| Crystal | Symmetry | System | Functional | Remark | Result | experiment |
|---|---|---|---|---|---|---|
| V2Sn | I4/mmm, #139 | (100) in-plane biaxial strain of +2%, no out-of-plane cell relaxation | PET-OMat-S (machine-learned potential) | - | softest optical mode frequency at q = 0 (negative if unstable) 157.1 cm^-1 | - |
| ZnIn4P4S | R3m, #160 | - | r²SCAN | - | effective mass of electrons 0.10 mₑ | - |
| In4AlAs3Sb2 | R3m, #160 | biaxially strained by -1.5% in the (0001) plane | MACE-MPA-0 (machine-learned potential) | - | total energy per atom referenced to zero strain 4.058 meV atom⁻¹; average in-plane normal stress (+ tensile, − compressive) -1.419 GPa | - |
| HfIn2Sn | I-4m2, #119 | - | r²SCAN+SOC | - | atomic volume 22.4 A^3/atom | - |
| Na2ZnSiSe4 | I-42m | - | GGA-PBEsol | - | bulk modulus K 32 GPa | - |
| MgAgSe2O6 | C2/m | +2.4% uniaxial strain along [100], other dimensions held | GGA-PBEsol | without LO-TO splitting | maximum zone-center phonon frequency (no LO-TO splitting) 895 cm^-1 | - |
| TiAuGa | F-43m, #216 | - | MS2 | - | directionally averaged hole effective mass (harmonic mean) 1.239 mₑ | - |
| cuprous chromite | Cmcm, #63 | +1.5% strain applied along the [100] axis | r²SCAN | - | atomic volume 10.9 A^3/atom | unstrained CuCrO2 (R-3m): volume 10.91 Å³/atom (diffraction) |